First-principles data

Crystal  Symmetry  Case  experimental value  Theory  Remark  Result
H4Ni3O9Si2  P31m  -  -  r2SCAN+rVV10  the magnetic order is undecided  total magnetic moment per atom 0.33 μ_B/atom
As2BaCo2O8  R-3  -  -  r2SCAN  -  formation energy per atom -1.74 eV atom⁻¹
Cs2TaS3 (cesium tantalum sulfide)  C2/m  -  -  HSE06  -  calculated electronic band gap 1.56 eV
intermetallic BaAgBi  P-6m2  -  -  r2SCAN  -  formation energy per atom -0.76 eV atom⁻¹
Li5V3O8 (lithium vanadium oxide)  F222  -  -  r2SCAN+rVV10  -  largest local moment 1.11 μB; Js 0.18 T; ferromagnetic stabilization energy relative to the lowest competing magnetic order -18 meV per magnetic atom
Na2Mg(CO3)2  R-3  -  -  HSE06  -  calculated minimum vertical gap between the valence and conduction bands 6.69 eV
Na2CrO4 (sodium chromium oxide)  Fd-3m  compare: structure  -  LDA against the same structure  -  ΔE (LDA) relative to the lower-lying structure reported for this attempt 16 meV atom⁻¹
η-Hf3N2  -  -  -  r2SCAN  -  V/N 13.9 A^3/atom
ZrMn2Pt3Sb3 (zirconium manganese platinum antimonide)  Imm2  -  -  r2SCAN  -  calculated electronic band gap 0.00 eV
Rh5Te (rhodium telluride)  P4/nmm  -  -  PBE  -  total magnetic moment per atom 0.00 μ_B/atom
W2MnB2 (tungsten manganese boride)  Cmmm  -  W2MnB2 (P4/mbm): volume = 10.58 Å³/atom (diffraction)  r2SCAN  -  V/N 10.8 A^3/atom
FNTa  C2  -  -  r2SCAN  the magnetic order is undecided  total magnetic moment per atom 0.00 μ_B/atom
Cs2Ag2F9 (cesium silver fluoride)  C2/m  -  -  r2SCAN+rVV10  the magnetic order is undecided  largest local moment 0.41 μB; Js 0.05 T; ferromagnetic stabilization energy relative to the lowest competing magnetic order 0.0 meV per magnetic atom
K4Cu2Sb3Te8  C2/m  no spin  -  r2SCAN  -  ρ 4.94 g/cm³; cohesion energy 2.74 eV atom⁻¹; density of states at the Fermi level 0.231 per eV per atom
NiRhO(PO4)  C2/c  -  -  r2SCAN+U  -  formation energy per atom -1.72 eV atom⁻¹
AsO4Tl3  P63  -  -  r2SCAN  -  V/N 21.5 A^3/atom
NaV3Se6  Cm  -  -  r2SCAN  -  ρ 4.54 g/cm³; energy above the convex hull of competing phases 14 meV atom⁻¹; cohesion energy 4.00 eV atom⁻¹; density of states at the Fermi level 0.26 per eV per atom
Ni2PtP6  P21/c  -  -  r2SCAN  -  ρ 6.42 g/cm³; energy above the convex hull of competing phases 21 meV atom⁻¹; cohesion energy 4.46 eV atom⁻¹; density of states at the Fermi level 0.03 per eV per atom
Rb2OsNbO6 (rubidium osmium niobium oxide)  R-3m  -  -  r2SCAN  -  formation energy per atom -2.02 eV atom⁻¹
SrGdRu4P4 (strontium gadolinium ruthenium phosphide)  P4/mmm  -  -  r2SCAN  -  shear modulus 72 GPa; modulus of elasticity 178 GPa
AsMn4NaTe3  P4mm  -  -  HSE06  -  calculated minimum vertical gap between the valence and conduction bands 1.91 eV
intermetallic TiCrBe2  P4/mmm  -  -  r2SCAN  -  V/N 11.7 A^3/atom
KInSe2  R-3m  -  -  r2SCAN+rVV10  -  total magnetic moment per atom 0.00 μ_B/atom
V4MoC4 (vanadium molybdenum carbide)  I4/m  -  -  r2SCAN  -  ρ 6.41 g/cm³; cohesion energy 6.61 eV atom⁻¹; density of states at the Fermi level 0.481 per eV per atom
MgThF6  R-3  -  -  HSE06  -  calculated minimum vertical gap between the valence and conduction bands 9.62 eV
AlP5Si2  Cc  -  -  HSE06  -  calculated electronic band gap 0.00 eV
ClF2V  P42/mnm  -  -  r2SCAN+U  -  total magnetic moment per atom 0.50 μ_B/atom
ZnW2O6  P42/mnm  -  -  r2SCAN  -  shear modulus 110 GPa; modulus of elasticity 284 GPa
NiZrF6 (nickel zirconium fluoride)  Fm-3m  -  -  r2SCAN  -  formation energy per atom -3.35 eV atom⁻¹
Ta4RuC3 (tantalum ruthenium carbide)  P-6m2  -  -  r2SCAN  -  V/N 12.6 A^3/atom
Al3BN4  Pm  -  -  HSE06  -  calculated electronic band gap 5.66 eV
Li4Mo5O10 (lithium molybdenum oxide)  C2/m  -  -  r2SCAN+U  -  ρ 5.41 g/cm³; energy above the convex hull of competing phases 50 meV atom⁻¹